Calculated properties

When RhCoPtAl3 (space group Immm) is calculated with PBEsol, the density is 9.294 g/cm³, the mean distance to the nearest neighbour is 2.525 Å and the mean distance from Pt to its 14 nearest neighbours is 2.762 Å.

When SnPb2Mg3Se6 (space group C2/m, No. 12) is calculated with PBE (remark: doubtful), the electron effective mass is 0.26 m_e.

When a two-dimensional (2D) nanosheet of W2MoS3Se3 (space group Cm, No. 8) (1 layer) is calculated with optB86b-vdW (remark: doubtful), the ionization potential is 5.47 eV.

We ran PBEsol on Zr4Nb2C3N3 (space group Pm, No. 6) and found that its volume is 11.7 Å³/atom.

When beta-GaS is calculated with PBE+D3, the hole mass (harmonic mean over directions) is 0.413 m_e.

We ran HSE06@PBE on ordered H2Mg0.5Zn0.5O2 (space group C2/m, No. 12) and found that its theoretical band gap is 4.98 eV.

When a neutral In vacancy in Sc2InN3 (space group Immm) (30-atom cell, from the pure elements) is calculated with PBEsol, the formation energy is 4.79 eV.

We ran HSE06@PBE on InGaAlN3 (010) (space group Cm, No. 8) (4.9 Å film) and found that its theoretical smallest direct gap is 1.874 eV.

We ran PBE on a thin film exposing the (110) face of NiPd (about 8 Å thick ({100} on the underlying cubic axes)) and found that its magnetic moment is 0.56 μB/atom.

When Hf substituting for Zr in Zr2HCl (space group P-4m2) (1 in 16) is calculated with MACE-MPA-0 (machine-learned potential) (remark: doubtful: it relaxed to a cell whose proportions differ from the given one's by over 8%), the substitution energy is 0.14 eV.

We ran PBEsol on Ti2N2O (space group Cmc2_1, No. 36) and found that its static dielectric constant is 11.7.

We ran HSE06 on TiSiO4 (001) (space group P2_1, No. 4) (4.8 Å film) and found that its ionization potential is 7.17 eV.

When CuPt-ordered InGaSb2 (space group R3m) is calculated with PET-OMAD-S (machine-learned potential), the formation energy is -0.08 eV/atom.

We ran r2SCANh on ordered Ba0.5Sr0.5Cd2P2 (space group C2/m, No. 12) and found that its theoretical band gap is 1.78 eV.

When a neutral O interstitial in ZrTi3O8 (space group Pm) (24-atom cell, from the pure elements) is calculated with PBE (remark: doubtful: it includes the strain energy of another functional's geometry), the formation energy is 0.96 eV.

We ran WC on Sb replacing S (SbS) (next to 1 Hf and 2 Sn) in HfSnS4 (space group Imma, No. 74) (1 in 16) (remark: doubtful: it includes the strain energy of another functional's geometry) and found that its substitution energy is 1.85 eV.

As measured, SiO2 (amorphous) has an electron affinity of 0.9 eV (298 K). When the (110) surface of orthorhombic tridymite (SiO2) (space group C2221) (13.2 Å film) is calculated with PBE+D3, the electron affinity is 5.01 eV.

We ran HSE03 on CdBiS2Br (100) (space group C2/m, No. 12) (13.2 Å film) and found that its ionization potential is 5.52 eV.

We ran r2SCAN+D4 on neutral Au on the In site (AuIn) in RbAu4In2 (space group I4/mcm, No. 140) (28-atom cell, from the pure elements) (remark: doubtful: it includes the strain energy of another functional's geometry) and found that its formation energy is 0.72 eV.

When a thin film exposing the (001) face of AlCu (about 13 Å thick (on the ordered crystal's own axes), with Au for the outermost Cu) is calculated with PBE, the density of states within about 0.2 eV of the Fermi level is 0.304 states/eV per atom.

When AlBN2 (11-20) (space group P3m1, No. 156) (7.1 Å film) is calculated with LDA, the electron affinity is 2.81 eV.

We ran LDA on a neutral Sb vacancy (VSb) in InSbSeTe2 (space group R3m, No. 160) (35-atom cell, from the pure elements) (remark: doubtful: it includes the strain energy of another functional's geometry) and found that its formation energy is 1.87 eV.

When a two-dimensional (2D) nanosheet of Sb2Ge3O9 (space group P6_3/m, No. 176) (1 layer) is calculated with LDA, the formation energy is -1.56 eV/atom.

When Na4Li2MnCl8 (space group I4/mmm) is calculated with RPBE, the largest spin moment on one atom is 4.370 μB.

We ran TPSS on Hf2CN (space group R-3m, No. 166) and found that its density of states within about 0.4 eV of the Fermi level is 0.228 states/eV per atom.

As measured, CsCl (Pm-3m) has a band gap of 8.3 eV. We ran HSE06 on NaCl-type CsCl and found that its theoretical band gap is 6.12 eV.

Measurements on CdTe (F-43m) find an ionisation energy of 5.9 eV (photoemission threshold). We ran PBEsol on wurtzite CdTe (11-20) (space group P6_3mc, No. 186) (11.5 Å film) and found that its ionization potential is 5.35 eV.

We ran CHGNet 0.3.0 (machine-learned potential) on SrPbTe2 (11-20) (space group R-3m, No. 166) (9.4 Å film) and found that its surface energy is 0.24 J/m2.

When the (110) surface of Hf2TiC3 (space group I4/mmm) (9.0 Å film) is calculated with PBEsol, the surface energy is 1.87 J/m2.

When a neutral N vacancy (VN) (site 3 of 6) in GaAl2N3 (space group P3m1, No. 156) (48-atom cell, from the pure elements) is calculated with MACE-MPA-0 (machine-learned potential), the formation energy is 4.74 eV.

When ZrSnGe2O8 (space group C222, No. 21) is calculated with r2SCAN (remark: doubtful: it includes the strain energy of another functional's geometry), the formation energy is -2.17 eV/atom.

When Sr2VO4 (I4/mmm) is measured, the band gap is 0.2 eV (film, optical conductivity). We ran HSE06 on K2NiF4-type Sr2VO4 (001) (12.6 Å film) and found that its theoretical band gap is 0.00 eV.